Mg5Te6Zn (P-31m, trigonal) (uniaxial strain ∥ [0001]: +2%) was studied in PBEsol+SOC, where its V/N equals 25.6 A^3/atom. ordered SrGe0.5Si0.5N2 (I-4, tetragonal) was studied in HSE, where its computed min. direct gap equals 4.807 eV. ordered Mg0.4Zn0.6S0.4Se0.6 (R3m, rhombohedral) was studied in HSE, where its computed min. direct gap equals 2.796 eV. Hg3Pb2Se5 (R3m, rhombohedral) was studied in GGA-PBEsol, where its V/N equals 32.2 A^3/atom. Ni4SnY (Cmmm, orthorhombic) was studied in HSEsol, where its computed band gap E_g equals 0.00 eV. Within GGA-PBEsol, BaGe2LaRh2 (P4mm, tetragonal) is found to have a near-Fermi-level density of states (DOS, window half-width ≈ 0.2 eV) of 0.558 states/eV per atom, an arithmetic mean of the Voigt and Reuss shear moduli of 30.35 GPa, an aggregate Young's modulus Y (VRH) of 74.50 GPa, an elastic tensor component C11 of 124.5 GPa, an elastic tensor component C12 of 49.50 GPa and an elastic tensor component C13 of 25.68 GPa. Within r2SCAN+D3(BJ), In2Ga2Se3Te (Cm) is found to have a shortest Ga–X distance (X in the first shell) of 2.458 angstrom and a distance from Ga to its farthest first-shell neighbor of 2.650 angstrom. CaO6V2 (C2/m, monoclinic) was studied in r²SCAN, where its cell length a equals 10.12 angstrom, its length of lattice vector b equals 3.642 angstrom, its length of lattice vector c equals 7.141 angstrom, its mass per unit volume equals 3.090 g/cm^3, its average nearest-neighbor distance ⟨d_NN⟩ equals 1.781 angstrom and its angle between the a and c axes of the conventional cell equals 103.6 °. Experimentally, it has a = 10.049, b = 3.671, c = 7.033 Å (powder XRD, on the paper's own axes). Within r²SCAN, Na2O6SnTe (R3, rhombohedral) (uniaxial strain ∥ [0001]: -1%) is found to have an ε_s of 7.3. O4PSc (P2/c, monoclinic) was studied in GGA-PBEsol (remark: doubtful), where its m_e* equals 1.20 m₀. LiO6Sc2Ta (P21/c, monoclinic) was studied in MACE-MPA-0 (machine-learned potential), where its lowest zone-center optical phonon frequency (negative if imaginary) equals 46.47 cm^-1. Within HSE, Ni3Si (Fm-3m) (remark: without LO-TO splitting) is found to have a maximum zone-center phonon frequency (no LO-TO splitting) of 308 cm^-1. CdS2TeZn2 (P3m1, trigonal) was studied in mBJ, where its m_e* equals 0.24 m₀. Within HSE, ordered Cd0.25Zn0.75Se0.5S0.25Te0.25 (Cm, monoclinic) is found to have a V/N of 25.1 A^3/atom. Cs2K2OI2 (I4/mmm) was studied in vdW-DF-C09, where its V/N equals 36.9 A^3/atom. Within GGA-PBEsol, Co3Fe6Ge2Si (C2/m, monoclinic) (remark: doubtful: it relaxed to a cell whose proportions differ from the given one's by over 8%) is found to have a near-Fermi-level density of states (DOS, window half-width ≈ 0.4 eV) of 0.973 states/eV per atom, a spin polarisation near the Fermi level of -45.66 %, an ω_max(Γ) of the simulation cell of 342.2 cm^-1, a largest on-site spin moment of 2.218 μ_B and a ΔH_mix relative to Fe2CoGe (P4/mmm) and Fe2CoSi (P4/mmm) of 2.192 meV per atom. Within PET-OMat-S (machine-learned potential), ordered Cd0.25Zn0.75S0.5Te0.5 (R3m, rhombohedral) is found to have a V/N of 26.2 A^3/atom. Within GGA-PBEsol, ordered In1.5Ga1.5AsBi2 (Pmm2, orthorhombic) is found to have an enthalpy of formation of 0.00 eV per atom. HgS2Sn (R-3m, rhombohedral) was studied in rSCAN, where its computed band gap E_g equals 0.27 eV. HfTaZn (Ima2, orthorhombic) was studied in MACE-MPA-0 (machine-learned potential), where its lowest zone-center optical phonon frequency (negative if imaginary) equals 37.68 cm^-1. Mn5Fe (P-62m) (+2.25% shear strain between [11-20] and [1-100]) was studied in PET-OMat-S (machine-learned potential) (remark: without LO-TO splitting), where its maximum zone-center phonon frequency (no LO-TO splitting) equals 287 cm^-1. Sr6S5Se (C2/m) was studied in SCAN+rVV10, where its enthalpy of formation equals -2.49 eV per atom. Ga2PbTe4 (Cccm, orthorhombic) was studied in HSE (remark: without LO-TO splitting), where its maximum zone-center phonon frequency (no LO-TO splitting) equals 237 cm^-1. Within HSE, CuGeHf (P63/mmc, hexagonal) is found to have a near-Fermi-level density of states (DOS, window half-width ≈ 0.2 eV) of 0.297 states/eV per atom. CaPtPb2O6 (Cmmm) was studied in WC, where its computed band gap E_g equals 0.00 eV. 2H-GaSb was studied in HSE (remark: doubtful: it includes the strain energy of another functional's geometry), where its total energy per atom referenced to the zinc-blende (B3) structure equals 11.05 meV per atom. Within PET-OMAD-S (machine-learned potential), Pb3Te4Zn (C2/m, monoclinic) is found to have an incompressibility of 44 GPa. GdGe2MgPt (I-4m2, tetragonal) was studied in r²SCAN, where its enthalpy of formation equals -0.82 eV per atom. Within PET-OMat-S (machine-learned potential), InNi3Zn2 (R-3m, rhombohedral) is found to have an arithmetic mean of the Voigt and Reuss shear moduli of 29.57 GPa, an aggregate Young's modulus Y (VRH) of 81.06 GPa, an elastic tensor component C11 of 159.5 GPa, an elastic tensor component C12 of 100.8 GPa, an elastic tensor component C13 of 81.24 GPa and an elastic tensor component C33 of 117.4 GPa. Within r²SCAN, CuHfMnRh (F-43m, cubic) (using the HfMnIrRh cell parameters) is found to have a lowest zone-center optical phonon frequency (negative if imaginary) of 117.7 cm^-1. CuMn2O6Sn (R3, rhombohedral) was studied in r²SCAN (remark: without LO-TO splitting), where its maximum zone-center phonon frequency (no LO-TO splitting) equals 590 cm^-1. Within MS1, TiIrAl4 (Cmmm) is found to have a V/N of 18.5 A^3/atom.